Sr2CuO2Cl2 (I4/mmm): calculated and measured properties

Static dielectric constant: calculated: PBE0 9.93; r²SCAN+rVV10, with HSE06's ε∞ 9.24; r²SCAN+D3, with HSE06's ε∞ 9.31; HSE06+D3 9.33; HSEsol 9.64; B3LYP 10.6; r²SCAN+D4, with HSE06's ε∞ 9.44; r²SCAN+U, with HSE06's ε∞ 9.65; r²SCAN, with HSE06's ε∞ 9.59; DFT-HSE06 10 | experiment: 8.3 (quoted experimental value)
Lattice constant c: calculated: DFT-r2SCAN 15.79 Å; PBE0 15.95 Å; DFT-PBE 16.21 Å; r²SCAN+D3 15.57 Å; DFT-HSE06 15.99 Å; HSE06+D3 15.3 Å; PBE+D3 15.61 Å; DFT-PBEsol 15.59 Å; r²SCAN+U 15.72 Å; DFT (LDA) 15.25 Å; r²SCAN+D4 15.66 Å; HSEsol 15.53 Å; BLYP 17.39 Å; B3LYP 16.52 Å | experiment: 15.613 Å (K2NiF4-type body-centred tetragonal, 300 K, neutron diffraction); 15.618 Å (diffraction)
Néel temperature: calculated: DFT-r2SCAN 197 K; r²SCAN linear response, Monte Carlo 202 K | experiment: 250 K (tetragonal, approximate); 251 K (K2NiF4 type, single crystal, neutron diffraction); 256 K (neutron scattering); 257 K (K2NiF4 type, single crystal, neutron diffraction)
Magnon bandwidth: calculated: DFT-r2SCAN 467 meV; r²SCAN linear response 480 meV | experiment: 310 meV (highest magnon energy)
Highest zone-center phonon (calculated without LO-TO splitting): calculated: DFT-r2SCAN 510 cm⁻¹ | experiment: 512 cm⁻¹ (infrared)
Lattice constant a: calculated: DFT-PBEsol 3.924 Å; DFT-HSE06 3.963 Å; BLYP 4.013 Å; PBE0 3.962 Å; B3LYP 3.996 Å; r²SCAN+rVV10 3.947 Å; DFT-r2SCAN 3.959 Å; r²SCAN+U 3.97 Å; r²SCAN+D4 3.952 Å; DFT-PBE 3.982 Å; HSE06+D3 3.931 Å; DFT (LDA) 3.876 Å; r²SCAN0 3.95 Å; r²SCANh 3.956 Å | experiment: 3.972 Å (K2NiF4-type body-centred tetragonal, 300 K, neutron diffraction); 3.97 Å; 3.975 Å (diffraction)